DFT results

crystal	space group	system	method	remark	result	experimental value
In5N4As	Imm2	-	PET-MAD-S 1.6 (machine-learned potential)	without LO-TO splitting	highest zone-center phonon frequency 554 cm⁻¹	-
tetragonal K2SnCl6	P4/mnc	uniaxial [001] strain of +3%, laterally clamped	LDA	-	mean electron effective mass 0.59 electron masses	-
BaCaHfZrO6	F-43m	lattice parameters set to SrCaHfZrO6 values	r2SCAN	-	mean distance to the nearest neighbour 2.219 Å; mean distance from the Ba site to its 12 nearest neighbours 2.906 Å	-
Ba2Zr2Ti3O12	R-3	-	PBEsol	-	lattice constant a 5.394 Å; lattice constant c 28.43 Å; density 5.513 g/cm³; mean distance to the nearest neighbour 1.999 Å	-
defect chalcopyrite ZnIn2Te4	-	-	HSE06@PBE	-	calculated band gap 1.66 eV	band gap 1.4 eV (roughly, a direct gap, at an unstated temperature, by optical absorption)
NaSi2	P4132	-	HSEsol	-	calculated band gap 0.00 eV	-
α-Ga2O3	-	uniaxial [1-100] strain of +1.5%, laterally clamped	PBEsol+D3	-	calculated smallest direct gap 2.733 eV	unstrained Ga2O3 (α (corundum), R-3c): smallest direct gap 5.3 eV
HfSnS4	P-3m1	-	optB88-vdW	-	mean electron effective mass 0.46 electron masses	-
Ga3AlO6	Cm	uniaxial [001] strain of -0.75%	SevenNet-0 (machine-learned potential)	-	energy relative to the unstrained cell 0.386 meV/atom; uniaxial stress, positive in tension -1.561 GPa	-
LaLuO3	I4/mcm	-	PBE	-	volume 14.9 Å³ per atom	-
PbCd2SSe2	Imm2	-	PET-OMat-S (machine-learned potential)	without LO-TO splitting	highest zone-center phonon frequency 234 cm⁻¹	-
BaPbSn2O6	P4/mmm	-	PBE	-	calculated smallest direct gap 1.893 eV	-
Sn3GeO8	Pmmm	-0.5% isotropic strain within the (001) plane	PBEsol	-	lattice constant a 3.127 Å; lattice constant b 6.575 Å; lattice constant c 6.684 Å; density 6.729 g/cm³; mean distance to the nearest neighbour 1.990 Å; shortest distance from Ge to its first shell of neighbours 1.926 Å	-
Al3GaO6	R3	-	PBE	-	calculated band gap 4.53 eV	Al3GaO6 (alloy, R-3c): band gap 7.88 eV (film, XPS energy-loss onset)
InAl2GaSe6	-	freestanding sheet, +2.4% in-plane biaxial strain	optB88-vdW	-	calculated smallest direct gap 0.640 eV	-
LiInO2	P6_3/mmc	-	r2SCAN	-	volume 13.5 Å³ per atom	-
HfAlN	P31m	-	r2SCAN	-	density of states within about 0.2 eV of the Fermi level 0.288 states/eV per atom	-
InAlS3	Cm	uniaxial [010] strain of -3%	B3LYP	-	calculated band gap 2.04 eV	-
VO2F	P4/mmm	-	r2SCAN	-	density of states within about 0.2 eV of the Fermi level 0.249 states/eV per atom; mean Fermi velocity 2.663 10⁵ m/s	-
Li2SnF6	P-31m	uniaxial [11-20] strain of -0.5%	r2SCAN	-	mean electron effective mass 0.79 electron masses	-
WRe	Cmmm	+2% (100) biaxial strain, out-of-plane dimension fixed	r2SCAN	doubtful: differences from other cells or methods may come from unequal k-meshes, smearings or other settings; without LO-TO splitting	highest zone-center phonon frequency 173 cm⁻¹	-
Cu6AlSn	Pmm2	+3% uniaxial strain along [001], other dimensions held	PBEsol	-	mean distance to the nearest neighbour 2.568 Å; shortest distance from Sn to its first shell of neighbours 2.659 Å; longest distance from Sn to its first shell of neighbours 2.752 Å	-
2H-SnS2	P-3m1	-2.4% biaxial strain in the (0001) plane, other dimensions held	PBE+D3(BJ)	-	energy relative to the unstrained cell 13.96 meV/atom; mean in-plane stress, positive in tension -4.278 GPa	-
PdNi6Cu2Sn3	P-3m1	at 1.5 GPa	PBE	-	volume 13.6 Å³ per atom	-